DFT results

TiSe₂, nanosheet by DFT-PBE => WF 5.35 eV
orthorhombic ZrPtGe₂ [Pmc2₁, #26], with the lattice vectors of ZrNiGe₂ by DFT-PBE => density of states within about 0.2 eV of the Fermi energy 0.475 states/eV per atom
orthorhombic NbMoV₂O₈ [Pmmm, #47] by DFT-PBE => mass per unit volume 5.269 g cm⁻³, mean NN distance 1.978 angstrom, unit-cell parameter a 2.931 angstrom, b lattice parameter 6.672 angstrom, c 6.747 angstrom, Mo-site bond length averaged over the 6 nearest neighbours 2.006 angstrom
monoclinic ordered Hg₀.₅Mg₀.₅S [Cm, #8] by DFT-PBE => volume per atom 24.9 Å³/atom
monoclinic ordered Ba₀.₂₅Ca₀.₇₅O [C2/m, #12] by DFT-PBEsol => mass per unit volume 4.294 g cm⁻³, mean NN distance 2.381 angstrom, unit-cell parameter a 11.65 angstrom, b lattice parameter 3.496 angstrom, c 6.202 angstrom, β (conventional cell) 100.2 deg
orthorhombic Sc₂Ta₂GaAs [F222, #22], +1.6% isotropic strain within the (010) plane by PET-MAD-S 1.6 (machine-learned potential) => volume per atom 18.2 Å³/atom
tetragonal LiScNi₂O₄ [P4/mmm, #123] by PET-OMat-S (machine-learned potential) => highest zone-center phonon frequency of the computed cell 702.1 cm-1
trigonal ordered AlTe₀.₂₅Se₀.₂₅S₀.₅ [P3m1, #156] by PBE+D3(BJ) => electron effective mass m* 0.65 m_0
tetragonal KNa₂AuO₂ [I4mm, #107] by DFT-r2SCAN => C11 77.42 GPa, C12 16.74 GPa, C13 37.36 GPa, C33 61.78 GPa, C44 -2.17 GPa
rhombohedral Mg₄Cu₃O₇ [R3̄m, #166] by SevenNet-l3i5 (machine-learned potential) => ΔH_f -1.69 eV atom⁻¹
CrSBr [Pmmn], spins alternating (110) planes by DFT-r2SCAN => theoretical band gap E_g 1.45 eV [observed: CrSBr (Pmmn): optical gap 1.37 eV (20 K, exciton resonance from polarised reflectance)]
tetragonal CdMnTe₂ [I4̄2d, #122] by SevenNet-l3i5 (machine-learned potential) (remark: not the ground state) => ΔH_f -0.29 eV atom⁻¹
tetragonal ordered Sr₀.₅Ca₀.₅TiO₃ [I4̄2m, #121], -3.6% isotropic strain within the (001) plane by DFT-r2SCAN => lowest zone-centre optic mode frequency (negative when imaginary) -148.3 cm-1, average high-frequency dielectric constant 5.635, long-wavelength refractive index n_∞ averaged over polarisation directions 2.374, Δn (n_e − n_o) -0.048
Bi₂SeTe₂, nanosheet by DFT-r2SCAN => conduction band minimum below the vacuum level 4.56 eV
W3MoSe12 [P4mm] by PET-MAD-S 1.6 (machine-learned potential) (remark: doubtful: it relaxed to a cell whose proportions differ from the given one's by over 8%) => volume per atom 32.3 Å³/atom
rhombohedral ordered InP₀.₆As₀.₄ [R3m, #160] by PET-OMat-S (machine-learned potential) (remark: without LO-TO splitting) => maximum zone-center phonon frequency (no LO-TO splitting) 309 cm-1
monoclinic ordered W₀.₅Mo₀.₅Si₂ [C2/m, #12], ε = +2% along [100], all other strain components zero by DFT-PBEsol => mean NN distance 2.609 angstrom, shortest center-to-vertex distance in the W coordination polyhedron 2.611 angstrom, d_max from W to its first coordination shell 2.668 angstrom
tetragonal VFe₃N [P4/mmm, #123], -1.5% isotropic strain within the (110) plane by DFT-r2SCAN (remark: doubtful) => density of states within about 0.2 eV of the Fermi energy 0.880 states/eV per atom, DOS spin polarization near E_F -53.03 %, largest atomic spin magnetic moment 2.742 Bohr magnetons
L10 NiFe [P4/mmm], -1% biaxial strain in the (001) plane by EAM (force field) => volume per atom 10.3 Å³/atom [observed: unstrained NiFe (P4/mmm): volume 11.49 Å³/atom (diffraction)]
rhombohedral NaTaS₃ [R3c, #161] by DFT-PBEsol => volume per atom 20.8 Å³/atom
monoclinic ordered Ga₀.₈₇₅Al₀.₁₂₅P₀.₃₇₅As₀.₆₂₅ [Cm, #8], under uniaxial strain of -3% in the [001] direction by GFN1-xTB (tight binding) => volume per atom 22.8 Å³/atom
trigonal MoReSTe₃ [P3m1, #156] by revPBE => density of states within about 0.2 eV of the Fermi energy 0.524 states/eV per atom
10H-ZnS [P63mc], +3% uniaxial strain along [0001] by DFT-PBE => volume per atom 20.5 Å³/atom [observed: unstrained ZnS (10-layer polytype, P63mc): volume 19.76 Å³/atom (diffraction)]
ZnCdS2O8 [Amm2] by DFT-PBEsol => theoretical E_g (direct) 3.675 eV
WC-type MoN [P6̄m2, #187] by DFT-PBE => volume per atom 10.3 Å³/atom [observed: MoN (P63mc): volume 10.01 Å³/atom (diffraction)]
rhombohedral HfTiC [R3m, #160] by DFT-PBE => ΔH_f -0.68 eV atom⁻¹
cubic AlCNi₃ [Pm3̄m, #221], under uniaxial strain of +4.5% in the [110] direction by DFT (LDA) => theoretical band gap E_g 0.00 eV
rhombohedral ordered Mg₀.₂Hg₀.₈O [R3m, #160] by SevenNet-l3i5+D3(BJ) (machine-learned potential) (remark: without LO-TO splitting) => maximum zone-center phonon frequency (no LO-TO splitting) 536 cm-1
orthorhombic CsBaMnO₃ [Cmce, #64] by DFT-r2SCAN => net magnetization 0.67 Bohr magnetons per atom
InS [Fm-3m] by DFT (LDA) => density of states within about 0.2 eV of the Fermi energy 0.490 states/eV per atom, avg. Fermi velocity v_F 7.915 10⁵ m/s
triclinic Cu₂ZnSnS₃Se [P1, #1], P1 configuration, 42% heteroatomic pairs by SevenNet-l3i5+D3(BJ) (machine-learned potential) => energy measured from that of the P1 ordering with an unlike-pair fraction of 50% 0.883 meV/atom
Cs2AgSbI6 [P4/mmm], -0.75% uniaxial strain along [110] by PBE+D3 => strain energy 0.184 meV/atom, axial stress under uniaxial loading (tensile positive) -0.184 GPa